DFT results

r²SCAN gives Nb8Ru3IrCo12 (R-3m) a N(E) within ~0.4 eV of E_F of 1.401 states/eV per atom. GGA-PBEsol gives Co-site Fe (Fe(Co)) (next to 9 Co and 3 Ni) in Co3NiPd (R3m, No. 160) (4.76% Fe doping) (remark: doubtful: differences from other cells or methods may come from unequal k-meshes, smearings or other settings) a net spin magnetization integrated over the cell of 42.97 μB. r²SCAN gives a neutral Al monovacancy (V(Al)) in Al2AsSb (R-3m, No. 166) (28-atom supercell, elemental reference states) an E_f of 0.33 eV. r²SCAN predicts that Ge6Mn6Y (P6/mmm, No. 191) has a lattice parameter a of 5.164 Å and a lattice constant c of 8.185 Å. In experiments on it, a = 5.233, c = 8.153 Å.